With PET-OMat-S (machine-learned potential), we obtain for WPd3 [Pm-3m] an atomic volume of 15.3 Å³ per atom. With HSE, we obtain for Nb3B4 [Immm] (biaxially strained by +1% in the (100) plane) an atomic volume of 10.5 Å³ per atom. When unstrained Nb3B4 (Immm) is measured, the volume is 10.97 Å³/atom (diffraction). With GGA-PBEsol, we obtain for TiCo3Pd5 [Imm2] an atomic volume of 13.3 Å³ per atom. Calculations on Y2Ga4AlBN8 [Amm2] with GGA-PBEsol yield an atomic volume of 11.4 Å³ per atom. With HISS, we obtain for Co2Pd3Ni3 [Pmmm] (remark: doubtful: the cell isn't fully relaxed) an atomic volume of 13.7 Å³ per atom. With r2SCAN+D3(BJ), we obtain for C12H4Cl4S4 [P2_1/c] an atomic volume of 14.6 Å³ per atom. Experiment gives it a volume of 14.94 Å³/atom (123 K, diffraction). With rVV10, we obtain for C6H12N2S4 [P-1] an atomic volume of 10.6 Å³ per atom. With GGA-PBEsol, we obtain for Sc3Cd2In [P4/mmm] (biaxially strained by +2.4% in the (100) plane) an atomic volume of 21.6 Å³ per atom. With PBE0, we obtain for Hg2Cd2SeTe3 [P3m1] an atomic volume of 33.7 Å³ per atom. With r²SCAN, we obtain for YZnAl [Imm2] an atomic volume of 20.4 Å³ per atom. With PET-MAD-S 1.6+D3(BJ) (machine-learned potential), we obtain for SnHg3Se2Te2 [Cmm2] an atomic volume of 31.0 Å³ per atom. Calculations on C7H5Br2NO2 [P-1] (P = 1.5 GPa) with HSE06+D3 yield an atomic volume of 11.3 Å³ per atom. When C7H5Br2NO2 (P-1) at ambient pressure is measured, the volume is 12.35 Å³/atom (293 K, diffraction).